Calculated properties

| Crystal | Symmetry | Case | Functional | Remark | Cell volume per atom [Å^3/atom] | measured |
|---|---|---|---|---|---|---|
| Sb2S3 | R-3m | - | r2SCAN+D3(BJ) | - | 24.2 | Sb2S3 (Pnma): volume = 24.25 Å³/atom (173 K, diffraction) |
| GaCuBr<sub>4</sub> | P2/m | - | PET-OMAD-S+D3(BJ) (machine-learned potential) | - | 22.6 | - |
| Ti<sub>2</sub>SnSr<sub>3</sub>O<sub>9</sub> | P-3m1 | - | MACE-MPA-0 (machine-learned potential) | - | 12.7 | - |
| Cs<sub>3</sub>Sb | Fm-3m | under 2 GPa pressure | PET-OMAD-S+D3(BJ) (machine-learned potential) | - | 37.7 | - |
| Li<sub>3</sub>PS<sub>2</sub>Se<sub>2</sub> | Fmm2 | - | PET-OMAD-S (machine-learned potential) | doubtful: it relaxed to a cell whose proportions differ from the given one's by over 8% | 18.6 | - |
| α-quartz SiO2 | P3221 | -0.5% biaxial strain in the (0001) plane | PET-OMat-S (machine-learned potential) | - | 13.2 | unstrained SiO2 (P3221): volume = 12.57 Å³/atom (diffraction) |
| GeTeO<sub>4</sub> | Cmmm | under 10 GPa pressure | PBE | - | 11.9 | - |
| Pb<sub>2</sub>ScSbO<sub>6</sub> | I4/mmm | - | PBE | - | 13.7 | - |
| cubic ReO<sub>3</sub> | - | - | PBEsol | - | 13.4 | volume = 13.02 Å³/atom (diffraction) |
| Al<sub>2</sub>AgCuSe<sub>4</sub> | I-4 | (001) plane strained biaxially by +2% | MACE-MPA-0+D3(BJ) (machine-learned potential) | - | 23.0 | - |
| h-BN | - | - | rev-vdW-DF2 | - | 9.0 | volume = 9.04 Å³/atom (diffraction) |
| B1 AlN | - | - | r²SCAN | - | 8.2 | AlN (P63mc): volume = 10.43 Å³/atom (diffraction) |
| Cr<sub>4</sub>BiLiO<sub>8</sub> | I-4m2 | uniaxial strain ε = +3.6% along [100] | SevenNet-l3i5 (machine-learned potential) | - | 11.9 | - |
| Ru<sub>5</sub>W<sub>2</sub>Ta<sub>3</sub> | P2/m | under 8 GPa pressure | PET-OMat-S (machine-learned potential) | - | 15.2 | - |
| O3-type CrNaS<sub>2</sub> | R-3m | - | PBEsol | - | 17.4 | volume = 17.77 Å³/atom (300 K, diffraction) |
| wurtzite SiC | - | - | PBE | - | 10.5 | volume = 10.34 Å³/atom (diffraction) |